PET-OMAD-S (machine-learned potential) gives InGaSb2 (R-3m) a bulk modulus of 55 GPa.
Measurements on InPt3 (Pm-3m) find a volume of 15.86 Å³/atom (diffraction). DFT (LDA) predicts that L12 InPt<sub>3</sub> (Pm-3m) has a volume of 16 Å³/atom.
PET-OMat-S (machine-learned potential) predicts that Si3GeO8 (Pmmm) (+0.5% uniaxial strain along [100]) has an energy relative to the unstrained cell of 0.333 meV/atom and a uniaxial stress, positive in tension of 2.502 GPa.
GLLB-SC predicts that SnGeO<sub>4</sub> (Pmn2<sub>1</sub>) (+3.38% shear strain between [001] and [100]) has an electron effective mass of 0.23 m_e.
DFT (r2SCAN) predicts that monoclinic hafnium oxide (-2.25% biaxial strain in the (001) plane) has a longest distance from O to its first shell of neighbours of 2.270 Å and a strain normal to the (001) plane of 2.330 %.
DFT (PBEsol) predicts that Cu<sub>3</sub>NaO<sub>2</sub> (R-3m) has a hole mass (harmonic mean over directions) of 0.784 m_e.
rev-vdW-DF2 gives TiNbN<sub>2</sub> (P4/mmm) (-2% biaxial strain in the (100) plane) a volume of 10 Å³/atom.
PET-MAD-S 1.6+D3(BJ) (machine-learned potential) predicts that CuNaSe (P4/nmm) (+0.8% biaxial strain in the (110) plane) has a lowest optical phonon at the zone centre (negative if imaginary) of 65.92 cm⁻¹.
DFT (PBEsol) predicts that Na2KBiF6 (Fm-3m) has a density of 3.294 g/cm³, a mean distance to the nearest neighbour of 2.470 Å, a lattice constant a of 9.370 Å and a mean distance from the Bi site to its 6 nearest neighbours of 2.231 Å.
rSCAN gives Al<sub>2</sub>GaNi<sub>2</sub> (P3m1) a density of states within about 0.2 eV of the Fermi level of 0.248 states/eV per atom.
Experimentally, GaAs (F-43m) has a band gap of 1.4 eV (zincblende). DFT (PBE) gives gallium arsenide (remark: doubtful: the gap is so narrow that the bands may be crossed or inverted) a calculated band gap of 0.1 eV.
DFT (r2SCAN) gives TiWO5 (Pmn21) (at 15 GPa) a lattice constant a of 3.707 Å, a lattice constant b of 3.772 Å, a lattice constant c of 12.17 Å, a density of 6.085 g/cm³, a mean distance to the nearest neighbour of 1.783 Å and a shortest distance from Ti to its first shell of neighbours of 1.697 Å.
As measured, FeF2 (amorphous) has a saturation moment per atom of 1.3 μB (film, approximate; saturated at high field, below 21 K, magnetization). DFT (PBEsol) predicts that iron(II) fluoride (P4<sub>2</sub>/mnm) (-2% uniaxial strain along [110]) (remark: not the ground state) has a magnetic moment of 1.3 μB/atom.
Measurements on Bi2O3 (α, monoclinic, P21/c) find a band gap of 2.85 eV. HSE06@PBE predicts that bismuth oxide (Fd-3m) has a calculated band gap of 3.9 eV.
r2SCANh gives AlGa<sub>4</sub>InP<sub>6</sub> (P3m1) (on the lattice of InGa4AlAs6) a calculated band gap of 1.5 eV.
DFT (PBE) gives Mn2Pt3C (P4332) a volume of 13 Å³/atom.
MACE-MPA-0 (machine-learned potential) predicts that NbHf<sub>2</sub> (P-3m1) has a volume of 21 Å³/atom.
DFT (PBE) predicts that alpha-sodium aluminate (R-3m) has a volume of 10 Å³/atom.
DFT (PBEsol) predicts that zinc-blende GaSb (F-43m) (+3% biaxial strain in the (001) plane, other dimensions held) has a lowest optical phonon at the zone centre (negative if imaginary) of 203.9 cm⁻¹.
DFT (PBE) gives ScGa2AlO6 (Cm) (-1.5% biaxial strain in the (100) plane) a lattice constant a of 11.52 Å, a lattice constant b of 3.015 Å, a lattice constant c of 6.356 Å, a density of 4.809 g/cm³, a mean distance to the nearest neighbour of 1.909 Å and a shortest distance from Ga to its first shell of neighbours of 1.858 Å.
PET-OMat-S (machine-learned potential) predicts that InAl<sub>3</sub> (I4/mmm) (remark: without LO-TO splitting) has a highest zone-center phonon of 234 cm-1.
DFT (PBE) predicts that Al<sub>2</sub>In (I4/mmm) (at 4 GPa) has a mean Fermi velocity of 12.59 10⁵ m/s.
DFT (r2SCAN) predicts that ZnCdMgO<sub>3</sub> (P2<sub>1</sub>) (-3% biaxial strain in the (001) plane) has a lattice constant a of 3.264 Å, a lattice constant b of 5.406 Å, a lattice constant c of 8.882 Å, a density of 5.392 g/cm³, a mean distance to the nearest neighbour of 1.987 Å and a shortest distance from Mg to its first shell of neighbours of 1.922 Å.
DFT (PBEsol) gives GaBO2S (Ima2) a volume of 13 Å³/atom.